Simulation summary

| crystal | symmetry | case | functional | result | experiment |
|---|---|---|---|---|---|
| Na4Ni5O10 | No. 12 | - | r2SCAN+U | theoretical Eg^dir 0.56 eV | - |
| CsCd3ScS5 | No. 160 | - | DFT-r2SCAN | enthalpy of formation -1.3 eV atom⁻¹ | - |
| Hf2Ir2Sn | No. 127 | - | DFT-PBE | volume 19 Å³/atom | - |
| TaV3O6 | No. 146 | - | r2SCAN+U | crystal density 6.59 g/cm3; energy relative to competing phases -19 meV atom⁻¹ | - |
| Fe2F7 | No. 139 | - | r2SCAN+U | crystal density 3.55 g/cm3 | - |
| K2CoI3F | No. 8 | - | r2SCAN+U | crystal density 3.11 g/cm3; energy relative to competing phases 57 meV atom⁻¹ | - |
| lithium orthovanadate | No. 121 | - | r2SCANh | theoretical E_gap 5.5 eV | Li3VO4 (Pmn21): optical gap 3.87 eV (single crystal, UV-visible transmission edge) |
| tetragonal perovskite rubidium cadmium fluoride | - | - | r2SCAN+rVV10 | total magnetic moment per atom 0.0 μB per atom | - |
| CaU3N6 | No. 164 | - | DFT-r2SCAN | theoretical E_gap 0.0 eV | - |
| LiSrAs | No. 198 | - | DFT-r2SCAN | volume 27 Å³/atom | LiSrAs (Pnma): volume 23.13 Å³/atom (295 K, diffraction) |
| Na4GeO4 | P1 | no spin | DFT-r2SCAN | crystal density 2.92 g/cm3; crystal binding energy relative to isolated atoms 3.97 eV atom⁻¹ | - |
| FeInS3 | No. 63 | - | DFT-r2SCAN | theoretical Eg^dir 0.44 eV | - |
| Ca2MnSbO6 | P-1 | - | r2SCAN+U | total magnetic moment per atom 0.0 μB per atom | - |
| Cu6Zn3As4S12 | R3 | - | DFT-r2SCAN | enthalpy of formation -0.4 eV atom⁻¹ | - |
| rhombohedral GaMo4S8 | - | - | DFT-PBE | total magnetic moment per atom 0.1 μB per atom | - |
| SO3I2Cl | P-1 | - | HSE06+D3 | theoretical Eg^dir 1.46 eV; crystal density 3.87 g/cm3 | - |